Calculated properties

Within r²SCAN-L, Al7GaP2As6 in Pmm2 (remark: doubtful) is found to have a m_h* (harmonic average over directions) of 0.299 m_0.

monoclinic PbMg3SrN4 in Cm, monoclinic (+1.5% uniaxial strain along [001]) was studied in r2SCAN, where its elastic strain energy equals 1.177 meV atom⁻¹ and its uniaxial stress (tension positive) equals 1.831 GPa.

Within PBEsol+D3(BJ), monoclinic Si2C3 in C2/m, monoclinic (+2% uniaxial strain along [100]) is found to have a m_h* (harmonic average over directions) of 0.432 m_0, an elastic strain energy of 5.063 meV atom⁻¹ and a uniaxial stress (tension positive) of 8.064 GPa.

Within HSE06, BeMg2SeTe2 in Imm2 is found to have an effective mass of electrons of 0.40 m_0.

Within SevenNet-0 (machine-learned potential), rhombohedral Fe4Ti3Mg in R-3m, rhombohedral is found to have an elastic stiffness c44 of 46.73 GPa, a ν (Hill average) of 0.395, a longitudinal acoustic velocity (polycrystalline average) of 5.622 km/s, a transverse wave speed c_T in a polycrystalline solid of 2.345 km/s and a Debye temperature from elastic constants of 334.3 K.

rhombohedral Fe17La2 in R-3m, rhombohedral (+1% biaxial strain in the (0001) plane) was studied in PBEsol, where its lattice parameter along the a axis equals 8.439 Å, its unit-cell edge length c equals 12.05 Å, its theoretical density equals 8.226 g cm⁻³, its mean nearest-neighbour distance equals 2.441 Å, its distance from iron to the closest atom in its first coordination shell equals 2.301 Å and its maximum first-shell bond length around iron equals 2.651 Å.

Within r2SCAN, tetragonal NiSr2SeO6 in I4/m, tetragonal (remark: not the ground state; doubtful) is found to have a m_h* (harmonic average over directions) of 3.187 m_0.

fcc tin was studied in MACE-MPA-0 (machine-learned potential), where its Debye temperature from elastic constants equals 114.6 K. Experimentally, Sn (I41/amd) has a Debye temperature of 200 K (compiled low-temperature limit).

Within v2-sregTM, trigonal Pt5S3Se6Te in P3m1, trigonal (+0.75% biaxial strain in the (0001) plane) is found to have a computed band gap E_g of 0.00 eV.

Heusler GaCo2Fe (at 6 GPa) was studied in PBEsol, where its density of electronic states g(E) within roughly 0.2 eV on either side of the Fermi level equals 0.290 states/eV per atom, its average v_F equals 5.864 10⁵ m/s, its degree of spin polarisation around E_F equals 49.81 % and its maximum local spin moment equals 2.696 μB.

VSn2Se6 in P-31m was studied in BEEF-vdW (remark: not the ground state; doubtful), where its density of electronic states g(E) within roughly 0.2 eV on either side of the Fermi level equals 0.529 states/eV per atom.

cubic TaS2 (tantalum(IV) sulfide) in Pa-3, cubic was studied in r²SCAN+D3(BJ), where its volume per atom equals 18.3 A^3/atom. Measurements on TaS2 (Fmm2) find a volume of 35.06 Å³/atom (diffraction).

Within HSE06, trigonal IrCo2TiSi5 in P3m1, trigonal (-1% biaxial strain in the (0001) plane) is found to have a computed band gap E_g of 0.00 eV.

rhombohedral LiCuPdLa in R3m, rhombohedral was studied in HSE06 (remark: without LO-TO splitting), where its top zone-centre optical mode equals 400 cm^-1.

YTaIr2Sb2 in Pmn21 was studied in PBEsol, where its volume per atom equals 21.0 A^3/atom.

Within AM05, cubic Ag (elemental silver) in Fm-3m, cubic is found to have a density of electronic states g(E) within roughly 0.2 eV on either side of the Fermi level of 0.263 states/eV per atom and an average v_F of 14.18 10⁵ m/s.

Within HSE06, LiNbS2 in P-6m2 is found to have a computed lowest direct bandgap of 1.709 eV, an elastic stiffness c11 of 204.5 GPa, an elastic stiffness c12 of 50.06 GPa, an elastic stiffness c13 of 32.17 GPa, an elastic stiffness c33 of 178.1 GPa and an elastic stiffness c44 of 0.22 GPa.

Within MACE-MPA-0 (machine-learned potential), tetragonal AgCuNi8 in P4/m, tetragonal is found to have a Hill-averaged shear modulus G_H of 70.75 GPa, a modulus of elasticity (Hill average) of 186.9 GPa, an elastic stiffness c11 of 248.5 GPa, an elastic stiffness c12 of 119.3 GPa, an elastic stiffness c13 of 151.2 GPa and an elastic stiffness c33 of 221.5 GPa.

Within PBEsol, tetragonal Pt3Cr in I4/mmm, tetragonal (spins ferromagnetic) is found to have a density of electronic states g(E) within roughly 0.4 eV on either side of the Fermi level of 1.142 states/eV per atom, a degree of spin polarisation around E_F of 48.83 % and a maximum local spin moment of 2.424 μB. As measured, Pt3Cr (Pm-3m) has an ordered moment of 2.88 μB (for Cr, polarized neutron diffraction).

Fe2Mn in Cmcm was studied in r2SCAN (remark: without LO-TO splitting), where its top zone-centre optical mode equals 290 cm^-1.

gray selenium (+3% uniaxial strain along [11-20]) was studied in vdW-DF2, where its computed lowest direct bandgap equals 0.775 eV. As measured, unstrained Se (P3221) has a smallest direct gap of 1.95 eV (at an unstated temperature).

Within PBEsol, orthorhombic VCa2O4 in Pbam, orthorhombic (spins alternating (010) planes) is found to have a volume per atom of 11.8 A^3/atom.

Within TASK, high-pressure clinoenstatite (magnesium metasilicate) (remark: doubtful) is found to have a m_h* (harmonic average over directions) of 2.901 m_0.

Within PBEsol, Mn3B4 in Immm (+2% biaxial strain in the (010) plane, other dimensions held) is found to have a total magnetic moment per atom of 0.74 μB/atom.

Within GFN1-xTB (tight binding), monoclinic Si7C in Pm, monoclinic (+2% biaxial strain in the (100) plane) is found to have a volume per atom of 19.5 A^3/atom.

Within HSE06, rhombohedral Zn2Ni3Y3N2 in R-3m, rhombohedral is found to have an E_form of -0.45 eV per atom.

cubic Ta3Sc in Fm-3m, cubic was studied in AM05, where its density of electronic states g(E) within roughly 0.2 eV on either side of the Fermi level equals 1.555 states/eV per atom and its average v_F equals 4.038 10⁵ m/s.

cubic Ca3GeO5 in P-43m, cubic (-1% biaxial strain in the (001) plane) was studied in HSE06, where its computed band gap E_g equals 4.07 eV.

Within r2SCAN, tetragonal NaBiTi2O6 (bismuth sodium titanate) in P4mm, tetragonal is found to have a B_0 of 73 GPa.

Within PBEsol, monoclinic Cu2LiNa2FrP2 in C2/m, monoclinic (at 2 GPa) is found to have an onset energy of strong light absorption (abs. coeff. 10/μm) of 1.299 eV, a power reflection coefficient at 589 nm of 35.19 %, a refractive index at 589 nm of 3.454, an extinction coefficient k at 589 nm of 1.216, a refractive index at 193 nm of 1.282 and an extinction coefficient k at 193 nm of 1.273.

triclinic WMoNb2S6Se2 in P1, triclinic (-3% biaxial strain in the (001) plane, other dimensions held) was studied in r²SCAN+D3(BJ), where its ⟨σ_∥⟩ (tension positive) equals -5.216 GPa.

trigonal Tl2Se (thallous selenide) in P-3m1, trigonal (on the lattice of In2Se) was studied in WC (remark: doubtful), where its average v_F equals 7.877 10⁵ m/s.